optB88-vdW predicts that rock-salt HfN (Fm-3m) has a V/N of 11.7 Å³/atom. As measured, it has a volume of 11.53 Å³/atom (diffraction).
DFT-r2SCAN predicts that ordered PtSe0.5Te1.5 (Cm) has a N(E) within ~0.2 eV of E_F of 0.337 states/eV per atom.
DFT-PBEsol gives a titanium dopant on a calcium site in CaGe2 (P-3m1) (1 of 9 replaced) (remark: doubtful: it includes the strain energy of another functional's geometry) a ΔE_sub of 1.60 eV.
MACE-MPA-0 (machine-learned potential) predicts that a neutral germanium vacancy in Rb4GeS4 (P-43m) (36 atoms per supercell, pure elements as reference) has a ΔE_f of 4.01 eV.
rev-vdW-DF2 predicts that Fe2SeTe (P4mm) has a cell parameter a of 3.564 angstrom, a unit-cell parameter c of 6.094 angstrom, a ρ_calc of 6.827 g/cc, a mean nearest-neighbour distance of 2.430 angstrom and an average interlayer spacing of 6.094 angstrom.
DFT-PBE predicts that Mg2Hg2Se2TeS (Pm) has a V/N of 29.3 Å³/atom.
DFT-PBE predicts that monoclinic Ga2O3(100) surface (t_film = 6.1 Å) has a mean nearest-neighbour distance of 1.886 angstrom, a separation of the film's two opposite outermost atomic planes of 4.143 angstrom and a min. internuclear distance of 1.870 angstrom.
DFT-r2SCAN gives the (10-10) surface of wurtzite InAs (P63mc) (3.7 Å film) a γ_surf of 0.43 J m⁻². When InAs (F-43m) is measured, the surface energy is 0.43 J/m² (single crystal, (110) face, indentation).
GW (G0W0@PBE) gives ordered SrTe0.5Se0.5 (P4/mmm) a theoretical energy gap of 2.92 eV.
DFT-PBEsol predicts that a (110)-oriented surface of metacinnabar (HgS) (t_film = 22.9 Å) has an ionization potential of 5.47 eV. Measurements on HgS (phase not stated) find an ionisation energy of 5.9 eV (photoelectric threshold).
DFT-PBEsol predicts that InGa3O6 (R3) has a ρ_calc of 6.686 g/cc, a mean nearest-neighbour distance of 1.956 angstrom, a cell parameter a of 5.136 angstrom, a unit-cell parameter c of 13.70 angstrom and an average distance between Ga and its 6 nearest neighbours of 2.017 angstrom.
SCAN predicts that Sr4MgZnN4 (Cmmm) has a formation energy from the elements of -0.71 eV per atom.
PBE+D3(BJ) predicts that a sheet of WSSe (P-3m1) (2 layers) has a mean nearest-neighbour distance of 2.454 angstrom, a thickness between the outermost atoms of 9.510 angstrom and an average interlayer spacing of 6.246 angstrom.
DFT (LDA) gives Hf2ZrNbO8 (C222) a formation energy from the elements of -3.62 eV per atom.
DFT-PBEsol predicts that a neutral lead vacancy in ScPb2NbO6 (Amm2) (30-atom supercell) has a theoretical maximum gap around the Fermi energy of 1.762 eV and a theoretical energy gap between occupied and unoccupied states of 0.614 eV. In the lab, undoped ScPb2NbO6 (alloy, Pm-3m) shows a band gap of 3.2 eV (optical absorption edge).
PET-OMAD-S (machine-learned potential) predicts that ordered Mg0.75Zn0.25S (R-3m) has a V/N of 17.0 Å³/atom.
DFT (LDA) predicts that a neutral sulfur vacancy in MoSTe (P-3m1) (24-atom supercell, -0.8% in-plane biaxial strain, (0001)-oriented in the ordered crystal's frame) has a largest local magnetic moment (spin contribution) of 0.000 μB.
PBE0@PBE gives InGaAlAs3(010) surface (Imm2) (t_film = 4.2 Å) a theoretical E_g (direct) of 2.731 eV.
DFT-PBEsol gives a germanium dopant on an antimony site (next to 8 Cu and 4 Ni) in Ni3Cu3Sb2 (P-4m2) (1 of 8 replaced) a cell parameter a of 3.716 angstrom, a unit-cell parameter c of 7.510 angstrom, an average distance from the dopant site to its 12 nearest neighbors of 2.577 angstrom and a relative change in volume per atom of -1.570 %.
DFT-PBEsol predicts that a phosphorus dopant on a carbon site (next to 4 Mo and 2 W) in ordered W0.5Mo0.5C (Pmm2) (25% P-doped) has a N(E) within ~0.4 eV of E_F of 0.216 states/eV per atom.
DFT-PBEsol gives the (010) surface of Ta2GeSi3 (Amm2) (9.3 Å film) a N(E) within ~0.2 eV of E_F of 0.634 states/eV per atom.
rSCAN gives a sheet of tolbachite (CuCl2) (C2/m) (2 layers) a largest local magnetic moment (spin contribution) of 0.548 μB.
DFT-PBEsol predicts that HfSi (P63/mmc) has a cell parameter a of 3.689 angstrom, a unit-cell parameter c of 6.639 angstrom, a ρ_calc of 8.766 g/cc, a mean nearest-neighbour distance of 2.700 angstrom and a min. internuclear distance of 2.700 angstrom. As measured, HfSi (FeB type, Pnma) has a density of 10.27 g/cm³.
HSEsol gives the (11-20) surface of Si2GeSn (P3m1) (6.2 Å film, hydrogen-capped) a theoretical energy gap of 2.66 eV.